Calculated properties

According to DFT (PBEsol), ordered HgSe0.8Te0.2 (space group I-4m2, No. 119) (-1% uniaxial deformation along [001]) has a volume of 29.9 Å³/atom.

At the DFT (PBEsol) level, rock-salt PbSe (space group Fm-3m) shows a volume of 28.4 Å³/atom. Experiment gives it a volume of 28.45 Å³/atom (120 K, diffraction).

According to PET-MAD-S 1.6+D3(BJ) (machine-learned potential), ordered La2Hf0.5Ti1.5O7 (space group R-3m, No. 166) (under biaxial strain of -2.4% in the (0001) plane) has a volume of 12.7 Å³/atom.

According to DFT (PBEsol), NiAl2 (space group I4/mmm, No. 139) (under biaxial strain of +1% in the (001) plane) has a volume of 13.3 Å³/atom.